DFT results

formula, space group, case, method, remark, result, experimental value
FeMnNiPt, Pmmm, +2% equibiaxial strain in (001), PBE, -, electronic density of states near the Fermi level (within about 0.4 eV) 0.806 states/eV per atom; maximum local spin moment 3.591 μB, -
vacancy-ordered double perovskite Cl6Cs2Te, -, pressurized to 3 GPa, r2SCAN, without LO-TO splitting, ω_max(Γ) 301 cm-1, "Cl6Cs2Te (Fm-3m) at ambient pressure: highest zone-centre phonon 289 cm⁻¹ (single crystal, Raman)"
Zr3NbC4, R-3m, -, SevenNet-0 (machine-learned potential), -, volume per atom 12.7 Å3/atom, -
ordered AlP0.75As0.25, Cm, uniaxial strain ε = -1.2% along [010], GLLB-SC, -, harmonic mean of the directional hole effective masses 0.363 m_e, -
ScInO3, P63/mmc, at 1.5 GPa, PBEsol, -, lattice constant a 3.471 angstrom; cell parameter along the c axis 12.16 angstrom; D_calc 5.436 g/cm³; mean NN distance 2.097 angstrom; minimum first-shell distance around O 2.004 angstrom; largest O–ligand distance in the first coordination shell 2.198 angstrom, -
C2TaW, P4/mmm, -, WC, -, calculated band gap E_g 0.00 eV, -
β-GaSe, P63/mmc, pressurized to 1.5 GPa, BLYP+D3, -, lowest zone-center optical phonon frequency (negative if imaginary) 28.99 cm-1, -
Hg3Zn2Se2Te3, R3m, -2.4% uniaxial strain along [11-20], Stillinger-Weber (force field), -, total energy per atom referenced to zero strain 2.216 meV per atom; axial stress under uniaxial loading (tensile positive) -0.963 GPa, -
Ge2Si2TiV, F222, "+3.38% shear, axes [001] and [100]", rSCAN, -, electronic density of states near the Fermi level (within about 0.2 eV) 0.339 states/eV per atom, -
GeSSe, P3m1, -, PBE+D3(BJ), -, bulk modulus B 40 GPa, -
rock salt CaS, Fm-3m, -, r2SCAN, -, melting point 2679 K, melting point 2797 K (CRC Handbook value)
I3PbTl, Pm-3m, -, LDA, -, CBM effective mass 0.13 m_e, -
wurtzite InN, -, -0.75% equibiaxial strain in (10-10), PBE, -, lowest zone-center optical phonon frequency (negative if imaginary) 83.53 cm-1, -
Ni2AlGe, Fm-3m, on the lattice of Ni2MnGe, AM05, -, electronic density of states near the Fermi level (within about 0.2 eV) 0.338 states/eV per atom; average v_F 7.167 10⁵ m/s; maximum local spin moment 0.000 μB, -
GeSiO4, Imm2, at 7.5 GPa, PBE, -, CBM effective mass 0.60 m_e, -
CrSi2, P6422, -1.2% uniaxial strain along [0001], HSEsol, -, "calculated direct gap E_g,dir 1.559 eV", unstrained CrSi2 (P6222): smallest direct gap 0.67 eV (optical absorption)
GeO8SiW2, Cmmm, -, MACE-MPA-0 (machine-learned potential), -, G_H 81.33 GPa; E_Hill 215.9 GPa; polycrystalline Poisson's ratio ν (Hill average) 0.327; longitudinal acoustic velocity (polycrystalline average) 6.358 km/s; polycrystalline shear wave velocity 3.222 km/s; Θ_D (elastic) 490.5 K, -
N3Nb2Ta, P-6m2, +3% equibiaxial strain in (0001), r2SCAN, -, lattice constant a 3.037 angstrom; cell parameter along the c axis 8.563 angstrom; D_calc 9.924 g/cm³; mean NN distance 2.257 angstrom; minimum first-shell distance around N 2.254 angstrom; largest N–ligand distance in the first coordination shell 2.269 angstrom, -
B2FeNa4O6, Pnnm, -, r2SCAN, -, magnetization M 0.31 μ_B/atom, -
Cs4HfSnCl12, R-3m, -3% biaxial strain in the (10-10) plane, PBEsol, -, strain perpendicular to the (10-10) plane 2.405 %, -
ordered W0.75Mo0.25Si2, P2/m, uniaxial strain ε = +2.4% along [001], PET-OMat-S (machine-learned potential), -, total energy per atom referenced to zero strain 9.044 meV per atom; axial stress under uniaxial loading (tensile positive) 8.712 GPa, -
MoNbS2Se2, P3m1, -, PBE, doubtful: it includes the strain energy of another functional's geometry, formation energy from the elements -0.87 eV per atom, -
NaCl-type LaSe, -, -, PBEsol, without LO-TO splitting, ω_max(Γ) 188 cm-1, -
GeS2Sb2Te2, Cm, pressurized to 0.5 GPa, r2SCAN, -, largest S–ligand distance in the first coordination shell 3.182 angstrom; ΔV/V_0 -2.641 %, -